DFT results

[PBE+D3(BJ)] Cu₃Bi₂ (space group #164), ultrathin sheet, N = 3 layers: electron work function = 4.1 eV
[DFT-r2SCAN] HfTa₂C₃(0 0 1) slab (space group #139), 20.2 Å thick: electron work function = 3.5 eV
[DFT-PBEsol] beta-NiMn(1 1 0) slab, 4.1 Å thick: electron work function = 4.6 eV
[DFT-PBEsol] TiNbSi₄(1 1 0) slab (space group #22), 8.3 Å thick: electron work function = 4.2 eV
[DFT-PBEsol] CoNi4 (space group C2/m), (001) surface, 10.5 Å film: electron work function = 4.7 eV
[DFT-r2SCAN] RuNi₂Si₆(0 0 1) slab (space group #71), 5.8 Å thick: electron work function = 5.1 eV
[DFT-PBE] CdSn₃O₄, Ag_Sn defect (site 2 of 2) in a sheet, 8.33% Ag substitution (remark: doubtful): electron work function = 5.0 eV
[DFT-PBEsol] Pd(1 1 0) slab, 12.5 Å thick: electron work function = 4.9 eV [experiment: work function 5.07 eV (single crystal, (110) face, recommended from several methods)]
[DFT-PBE] PdSe2 (space group Pa-3), (110) surface, 9.0 Å film: electron work function = 4.9 eV [experiment: PdSe2 (puckered pentagonal layered, Pbca): work function 4.88 eV (film, 20 layers, Kelvin probe force microscopy)]
[DFT (LDA)] WN2 (space group P-6m2), (11-20) surface, 5.8 Å film: electron work function = 4.2 eV
[DFT-PBE] hcp Pb(0001) slab, 11.7 Å thick: electron work function = 3.8 eV [experiment: Pb (phase not stated): work function 4.25 eV (measured in UHV)]
[DFT-PBE] delta′-Ti₂N(1 0 1) slab (space group #141), 11.2 Å thick: electron work function = 2.8 eV
[DFT-PBEsol] In₃NPAs(1 0 0) slab (space group #44), 6.0 Å thick: electron work function = 4.7 eV
[DFT-PBE] Rh (space group Fm-3m), (110) surface, 5.3 Å film: electron work function = 4.7 eV [experiment: work function 4.8 eV ((110) face)]
[DFT-PBEsol] Hf₃C₂N(0 1 0) slab (space group #71), 4.6 Å thick: electron work function = 2.9 eV
[DFT-PBEsol] PtCrSb₂, (101̄0) thin film, ~7 Å thick, outermost Sb replaced by P: electron work function = 4.9 eV
[DFT-PBE] Ni2GeSi (space group P21/m), (010) surface, 8.4 Å film: electron work function = 4.7 eV
[DFT-PBEsol] PbSn (space group R-3m), (11-20) surface, 10.2 Å film: electron work function = 3.8 eV
[r²SCAN+D3(BJ)] NbWS₂Se₂ (space group #8), ultrathin sheet, N = 4 layers (remark: doubtful): electron work function = 5.6 eV
[vdW-DF-cx] Ni4InSb (space group P-6m2), (11-20) surface, 8.4 Å film: electron work function = 4.5 eV
[DFT-r2SCAN] Cu₃Ni(1 1 1) slab (space group #221), 6.1 Å thick: electron work function = 5.0 eV
[DFT-PBEsol] ZrTiNbN₃(0 1 0) slab (space group #44), 4.4 Å thick: electron work function = 2.7 eV
[DFT-r2SCAN] Al(1 1 0) slab, 8.5 Å thick: electron work function = 4.0 eV [experiment: work function 4.06 eV (fcc, (110) face)]
[DFT-PBE] CoAg(112̄0) slab (space group #166), 5.4 Å thick: electron work function = 4.2 eV